* FeAcLiH6 (space group P3m1, #156): mBEEF formation energy -0.43 eV per atom
* SrCsCO3F (space group P-6m2, #187), -3% equibiaxial strain in (11-20), other strain components zero: HSE06 hybrid DFT calculated band gap 6.22 eV
* LiNbO3-type TiZnO3, shear strain of +0.75% between the [0001] and [1-100] directions: HSE06 hybrid DFT mean distance to the nearest neighbour 1.886 Å, shortest distance from Ti to its first shell of neighbours 1.850 Å, longest distance from Ti to its first shell of neighbours 1.854 Å
* W2V3C2N3 (space group R3m, #160): SevenNet-l3i5 (machine-learned potential) lowest optical phonon at the zone centre (negative if imaginary) -244.6 cm⁻¹
* Mn5B2 (space group C2/c), +2% uniaxial strain along [010]: CHGNet 0.3.0 (machine-learned potential) volume 9.4 Å³ per atom
* Ag2Se3 (space group Fdd2, #43): DFT (PBEsol) formation energy 0.04 eV per atom
* Al2Ba3Ge2 (space group Immm, #71): DFT (PBEsol) elastic Debye temperature 223.5 K
* ZnNa2Br4 (space group Cmmm, #65): PET-MAD-S 1.6 (machine-learned potential) volume 28.1 Å³ per atom; vs lab value: ZnNa2Br4 (Pnma): volume 29.81 Å³/atom (diffraction)